formula, symmetry, system, theory, remark, result, expt.
ScAgF4, P4/mmm, -, DFT-r2SCAN, -, volume 12.6 Å³/atom, -
B19 TiAu, Pmma, "-3% biaxial strain in the (100) plane, other dimensions held", DFT-r2SCAN, -, "density of states within about 0.2 eV of the Fermi level 0.694 states/eV per atom; mean Fermi velocity 3.759 10⁵ m/s; spin polarisation near the Fermi level 24.72 %; largest spin moment on one atom 0.920 μB; energy relative to the unstrained cell 35.92 meV/atom; mean in-plane stress, positive in tension -12.45 GPa", "TiAu (Pmma): ordered moment = 0.15 μB (for Ti, at 2 K, by neutron diffraction, on a polycrystal)"
MnGa4, Im-3m, at 8 GPa, rSCAN, -, net moment 0.00 μB/atom, -
Nb3Pd, Pm-3n, -, DFT-HSE06, doubtful: it includes the strain energy of another functional's geometry, energy of formation -0.22 eV/atom, -
NiRhF6, R-3, -, r2SCAN+rVV10, -, volume 11.4 Å³/atom, -
AlB2N3, P3m1, pressure: 2.5 GPa, PBEsol+D3, -, volume 7.3 Å³/atom, -
GeSi3, P-6m2, -, PBEsol on HSE06 bands + SOC, doubtful, "hole mobility at 300 K (mean over directions) 3382 cm²/(V s); hole mobility at 300 K (in the basal plane) 4336 cm²/(V s); hole mobility at 300 K (in the strained plane, on average) 4336 cm²/(V s)", -
Ta3TiV2N6, P-6, -, PET-OMAD-S (machine-learned potential), -, volume 10.3 Å³/atom, -
MgY2GeO6, R-3, -, DFT-PBEsol, -, mean electron mass 0.52 m_e, -
V2NbMoSi4, Pmm2, -, DFT-PBEsol, -, density of states within about 0.2 eV of the Fermi level 0.611 states/eV per atom; shear modulus (Hill average) 56.18 GPa; Young's modulus (Hill average) 152.9 GPa; Poisson's ratio (Hill average) 0.361; longitudinal speed of sound in a polycrystal 6.567 km/s; transverse speed of sound in a polycrystal 3.062 km/s, -
LuScCu2O2S2, P4mm, -, MACE-MPA-0 (machine-learned potential), -, volume 13.9 Å³/atom, -
La3Zn2, I4/mmm, -, optB88-vdW, -, density of states within about 0.2 eV of the Fermi level 1.041 states/eV per atom, -
TiRu4Zn2Ge, P4/mmm, -, PET-OMat-S (machine-learned potential), -, volume 13.9 Å³/atom, -
LiNbOsPb, F-43m, using the LiNbOsSn cell parameters, MACE-MPA-0+D3(BJ) (machine-learned potential), without LO-TO splitting, top optical phonon 418 cm-1, -
HfO2, Pca21, -0.5% uniaxial strain along [100], DFT-r2SCAN, -, "energy relative to the unstrained cell 0.287 meV/atom; uniaxial stress, positive in tension -1.671 GPa", -
Sr2Pd2Ag, Immm, under +2.25% shear between [010] and [100], DFT-HSE06, -, density of states within about 0.2 eV of the Fermi level 0.271 states/eV per atom; energy relative to the unstrained cell 1.323 meV/atom; shear stress 0.754 GPa, -
LaRhBN, P4/nmm, -, MACE-MPA-0 (machine-learned potential), -, volume 14.0 Å³/atom, -
NOF, P212121, -, PET-OMat-S+D3(BJ) (machine-learned potential), without LO-TO splitting, top optical phonon 2004 cm-1, -
RbInO2, R3m, using the KInO2 cell parameters, DFT-r2SCAN, -, mean distance to the nearest neighbour 2.335 Å; mean distance from the Rb site to its 6 nearest neighbours 2.758 Å, -
Cs2Au2Te5Se, C2, -, DFT-HSE06, -, calculated band gap 1.34 eV, -
NbMo2Ru9, P-3m1, -, DFT-r2SCAN, -, density 11.66 g/cm³; mean distance to the nearest neighbour 2.693 Å; lattice constant a 5.434 Å; lattice constant c 6.655 Å; mean distance from Nb to its 12 nearest neighbours 2.733 Å; mean distance from Mo to its 12 nearest neighbours 2.709 Å, -
SnTiPtSe6, R3, -, DFT (LDA), doubtful: it relaxed to a cell whose proportions differ from the given one's by over 8%, density of states within about 0.4 eV of the Fermi level 0.427 states/eV per atom, -
VIrRh2, P4/mmm, -, DFT-PBEsol, -, volume 13.4 Å³/atom, -
Al2PSb, P-4m2, (110) plane strained biaxially by -1%, DFT-HSE06, -, calculated smallest direct gap 1.183 eV, -